{"formula": "Cs2SiCl3F3", "sg": "Fmm2", "xc": "r²SCAN", "V/N [Å³ per atom]": 26}
{"formula": "Al4CuPt", "sg": "R-3m", "xc": "PET-OMAD-S (machine-learned potential)", "V/N [Å³ per atom]": 16}
{"formula": "Pb3Sr", "sg": "Pm-3m", "expt.": "Pb3Sr (P4/mmm): volume = 30.84 Å³/atom (diffraction)", "xc": "PBE+D3(BJ)", "V/N [Å³ per atom]": 31}
{"formula": "Nb2OC", "sg": "Imm2", "xc": "SevenNet-0 (machine-learned potential)", "V/N [Å³ per atom]": 11}